First-principles data

ordered Hg0.2Zn0.8Te (R3m), at 2 GPa by HSE => lattice constant a 4.342 Å, lattice constant c 53.37 Å, density 6.288 g/cm³, mean distance to the nearest neighbour 2.642 Å, shortest distance from Zn to its first shell of neighbours 2.620 Å, longest distance from Zn to its first shell of neighbours 2.646 Å
L12 Pt3Zr (Pm-3m) by GGA-PBEsol => density of states within about 0.2 eV of the Fermi level 0.151 states/eV per atom, mean Fermi velocity 3.950 10⁵ m/s
PdF2-type magnesium difluoride, at 8 GPa by GGA-PBEsol => volume 9.4 Å³ per atom [expt.: MgF2 (P42/mnm) at ambient pressure: volume 10.88 Å³/atom (diffraction)]
H3Li3N2 (Pm) by HSE => computed band gap 3.33 eV
B3N2P (C222) by GFN1-xTB (tight binding) => computed smallest direct gap 3.550 eV
CsH4N2Rb (Pm) by rMS-RPBEl => computed band gap 2.83 eV
Ag2CaCl4 (C2/m) by r²SCAN => mean electron mass 0.45 electron masses
BeAg2GeO4 (I-4) by HISS+SOC => mean electron mass 0.38 electron masses
cubic rubidium tantalate by r²SCAN50 => computed smallest direct gap 7.032 eV
Al2Bi3GaH3Rb3 (R3), +3% uniaxial strain along [1-100] by SevenNet-0+D3(BJ) (machine-learned potential) (remark: without LO-TO splitting) => top optical phonon 1582 cm⁻¹
WZ indium monoarsenide by GGA-PBEsol => volume 28.2 Å³ per atom [expt.: InAs (F-43m): volume 27.79 Å³/atom (diffraction)]
rhombohedral bismuth iron oxide (R3c), -3% biaxial strain in the (0001) plane, other dimensions held by r²SCAN => lowest optical phonon at the zone centre (negative if imaginary) 96.38 cm⁻¹
CuGeAs2 (I-42d) by r²SCAN => lowest optical phonon at the zone centre (negative if imaginary) 77.25 cm⁻¹
Mg3Sr (Fm-3m) by HSE => computed band gap 0.00 eV
Ag5Cu (Pmmm) by MACE-MPA-0 (machine-learned potential) => volume 17.1 Å³ per atom
HfO3Sn (R3m), started as R3m by GGA-PBEsol => volume 14.2 Å³ per atom